Simulation summary

r²SCAN+rVV10 gives orthorhombic Ca2SnTe4 (Pnma, no. 62) a volume per atom of 37.2 Å^3/atom.
DFT (r2SCAN) gives NbPd3Al2 (P4/mmm) a volume per atom of 14.8 Å^3/atom.
DFT (r2SCAN) gives orthorhombic CPTi3 (Cmcm, no. 63) a volume per atom of 13.0 Å^3/atom.
DFT (r2SCAN) gives monoclinic As2GdNaO7 (C2, no. 5) a volume per atom of 14.8 Å^3/atom.
DFT (r2SCAN) predicts that Ba2Ag5Zn3 (P-4m2) has a volume per atom of 23.6 Å^3/atom.
r²SCAN+rVV10 predicts that triclinic As10Cu (P-1, no. 2) has a volume per atom of 24.3 Å^3/atom.
DFT (r2SCAN) predicts that tetragonal As3Pd4SnSr2 (P-4m2, no. 115) has a volume per atom of 20.7 Å^3/atom.
DFT (r2SCAN) predicts that orthorhombic Ca2Ge4Sr (Immm, no. 71) has a volume per atom of 24.9 Å^3/atom.
DFT (r2SCAN) gives tetragonal Ru2V3W (P4/mmm, no. 123) a volume per atom of 13.7 Å^3/atom.
r²SCAN+U+rVV10 predicts that monoclinic CdCl6RbTi (Cc, no. 9) has a volume per atom of 29.6 Å^3/atom.
DFT (r2SCAN) gives Zr2CO (R-3m) a volume per atom of 12.7 Å^3/atom.
DFT (r2SCAN) gives orthorhombic InMg5Y6 (Cmmm, no. 65) a volume per atom of 27.4 Å^3/atom.
r²SCAN+rVV10 gives monoclinic PaScTe4Tl2 (P2/m, no. 10) a volume per atom of 32.8 Å^3/atom.
DFT (r2SCAN) gives cubic K2O6UZr (Fm-3m, no. 225) a volume per atom of 14.7 Å^3/atom.
DFT (r2SCAN) gives triclinic AlNaO8Si3 (P-1, no. 2) a volume per atom of 12.7 Å^3/atom. As measured, it has a volume of 12.69 Å³/atom (13 K, diffraction).
r²SCAN+rVV10 predicts that monoclinic Cu2Na2Te4Ti (C2/m, no. 12) has a volume per atom of 24.2 Å^3/atom.
DFT (r2SCAN) predicts that orthorhombic AgIrO4Pd (Imma, no. 74) has a volume per atom of 13.0 Å^3/atom.
DFT (r2SCAN) gives triclinic HO6P2Tl (P-1, no. 2) a volume per atom of 15.1 Å^3/atom.
DFT (r2SCAN) predicts that Sc2Ag4Zn5 (Fmmm) has a volume per atom of 18.0 Å^3/atom.
r²SCAN+U predicts that Fe5O3F7 (C2) has a volume per atom of 11.5 Å^3/atom.
DFT (r2SCAN) gives hexagonal Al5Ba3InSr2 (P-6m2, no. 187) a volume per atom of 31.9 Å^3/atom.
DFT (r2SCAN) gives tetragonal MgPd6Ti (P4/mmm, no. 123) a volume per atom of 15.0 Å^3/atom.
DFT (r2SCAN) predicts that tetragonal AsB2Mn5 (I4/mcm, no. 140) has a volume per atom of 10.6 Å^3/atom.
DFT (r2SCAN) gives Ag2TiI6O18 (R-3) a volume per atom of 14.5 Å^3/atom. As measured, it has a volume of 14.42 Å³/atom (293 K, diffraction).